We ran CHGNet 0.3.0+D3(BJ) (machine-learned potential) on K6Si2O7 (P21/c, no. 14) and found that its volume is 17.0 Å3/atom. In the lab, it shows a volume of 17.05 Å³/atom (diffraction).
We ran PBEsol on ordered SnS0.4Te0.6 (I4/mmm, no. 139) and found that its volume is 28.3 Å3/atom.
We ran PBE on ordered Ta0.5Nb0.5P (P1, no. 1) and found that its volume is 16.0 Å3/atom.
When Hf3Ni2Si3 (Cmcm, no. 63) is calculated with LDA, the volume is 14.6 Å3/atom. As measured, Hf3Ni2Si3 (Cmcm) has a volume of 15.35 Å³/atom (diffraction).
When Ga2AlAs3 (P3m1, no. 156) is calculated with PET-OMAD-S+D3(BJ) (machine-learned potential), the volume is 22.1 Å3/atom.
When Pt6GeSi2 (P-6, no. 174) is calculated with PET-OMAD-S (machine-learned potential), the volume is 14.6 Å3/atom.
We ran r²SCAN on Mg3RuC4 (Immm, no. 71) and found that its volume is 11.1 Å3/atom.
We ran rev-vdW-DF2 on GeSi3C3Sn (P3m1, no. 156) and found that its volume is 14.2 Å3/atom.
We ran GFN1-xTB (tight binding) on ordered Sn0.375Si0.625 (Cmm2, no. 35) and found that its volume is 24.5 Å3/atom.
We ran PBEsol on LiNbCl6 (R-3, no. 148) and found that its volume is 23.3 Å3/atom.
When orthorhombic PtSi (Pnma) (-1.2% biaxial strain in the (001) plane) is calculated with PET-OMat-S (machine-learned potential), the volume is 15.1 Å3/atom. When unstrained PtSi (Pnma) is measured, the volume is 14.95 Å³/atom (diffraction).
We ran PW91 on Be12Pt (I4/mmm, no. 139) and found that its volume is 8.4 Å3/atom.
We ran r²SCAN on TiVN2 (Pmm2) (-1% biaxial strain in the (010) plane) and found that its volume is 9.0 Å3/atom.
When InAl2As2P (P3m1) is calculated with PBEsol, the volume is 23.7 Å3/atom.
We ran PBEsol on Fe3CoB4 (C2221) and found that its volume is 7.8 Å3/atom.
We ran PET-MAD-S 1.6 (machine-learned potential) on Ag2CuSn (Pm) and found that its volume is 17.3 Å3/atom.